Computed values

According to G₀W₀@r2SCAN, PdNdNaO3 (space group C2/m) (remark: 4f levels left out) has a least direct gap by G0W0 from r2SCAN of 2.55 eV and an excess of the least direct gap over the band gap by G0W0 from r2SCAN of 0.26 eV.

According to DD-r2SCANH with spin-orbit coupling, ordered AgTe0.5S1.5 (space group Cc) has an excess of the least direct gap over the band gap by DD-r2SCANH of 0.00 eV.

According to r2SCAN+rVV10, L12 Pt3Sc (space group Pm-3m) has a formation energy of -1.12 eV per atom. When it is measured, the formation enthalpy is -380 kJ/mol, or -0.98 eV/atom.

At the BEEF-vdW, on RPBE's structures level, a (010) slab of Al3Cu6Li (space group P21/m) (slab: large) shows an adsorption energy of S by BEEF-vdW of -1.56 eV.

According to r2SCAN+rVV10, Bi2Se (space group P-3m1) has a formation energy of -0.23 eV per atom.

According to r²SCAN, ScRhAl5 (space group P4/mmm) has a density of 3.98 g/cm³, an energy above competing phases of 0 meV/atom, a cohesive energy of 4.59 eV/atom and a states at Fermi level of 0.30 per eV per atom.

According to HSE06, β-SrGeP2O8 has a calculated least direct gap of 6.64 eV.

According to r²SCAN, Ir7Ru5 (space group Cm) has a magnetic moment of 0.00 μB per atom.